Compound & Symmetry & measured & Method & Result \\
\hline
orthorhombic RbSrNbO$_4$ & P2$_1$2$_1$2$_1$ & - & G0W0 with the Bethe-Salpeter equation (from r2SCAN) & computed optical gap by G0W0 and the Bethe-Salpeter equation 5.60 eV; energy of the lowest direct exciton by G0W0 and the Bethe-Salpeter equation 5.60 eV; computed binding energy of the exciton that the optical gap counts 1.19 eV \\
Pd3InAs3 & P21 & - & r2SCAN+rVV10 & density 8.70 g/cm³; energy above competing phases 65 meV/atom; cohesive energy 3.97 eV/atom; states at Fermi level 0.34 per eV per atom \\
MnCoRhAs & F-43m & - & r2SCAN & density 9.14 g/cm³; energy above competing phases 102 meV/atom; cohesive energy 4.35 eV/atom; states at Fermi level 0.25 per eV per atom \\
AgAlS2 & P3m1 & volume 18.14 Å³/atom (diffraction) & r2SCAN & volume 18.3 Å³/atom \\
trigonal NaSnS & P$\bar{3}$m1 & - & a learned potential, on a structure that the potential relaxed and DFT didn't & volume by a learned potential, on a structure that it relaxed and DFT didn't 28.47 Å³ per atom; formation energy by a learned potential, on a structure that it relaxed and DFT didn't -0.786 eV per atom; energy above rivals by a learned potential, on a structure that it relaxed and DFT didn't 86 meV per atom \\
beta-Ca2SiO4 & P21/c & volume 12.32 Å³/atom (diffraction) & r2SCAN & volume 12.2 Å³/atom \\
HgBeSe2 & P42/m & - & r2SCAN+rVV10 & computed band gap 2.33 eV \\
monoclinic SrPtSe$_2$ & P2$_1$/c & - & r2SCAN & computed band gap 0.38 eV \\